LaZnGa2Al4 in P4/mmm was studied in HSE06 hybrid DFT, where its K0 equals 74 GPa.
Within DFT (PBEsol), RbO3Cl in P21/m is found to have a K0 of 14 GPa.
Within r2SCAN meta-GGA, ordered Ge₀.₂₅Sn₀.₇₅O₂ in Pmmm is found to have a K0 of 215 GPa.
ordered Zn₀.₂Cd₀.₈Se in R3m was studied in DFT (PBEsol), where its K0 equals 54 GPa.
w-BN in P63mc was studied in PET-OMAD-S (machine-learned potential), where its K0 equals 365 GPa. In the lab, it shows a bulk modulus of 400 GPa (wurtzite, 300 K).
ordered ZnMo₀.₅W₀.₅S₄ in P2 was studied in rVV10, where its K0 equals 38 GPa.
Within DFT (PBEsol), Ir2CuZn in P4mm is found to have a K0 of 220 GPa.
ordered GaAs₀.₂₅P₀.₇₅ in Cm was studied in DFT (PBEsol), where its K0 equals 81 GPa.
Within DFT (PBEsol), AuCNb₂ in R3m is found to have a K0 of 210 GPa.
Within SOGGA, OsPdAs in F-43m is found to have a K0 of 233 GPa.
CsF₆KZr in P312 was studied in PET-MAD-S 1.6 (machine-learned potential), where its K0 equals 17 GPa.
cubic AsB in F4̄3m was studied in AFQMC, where its K0 equals 142 GPa. Experiment gives it a bulk modulus of 148 GPa (zinc blende).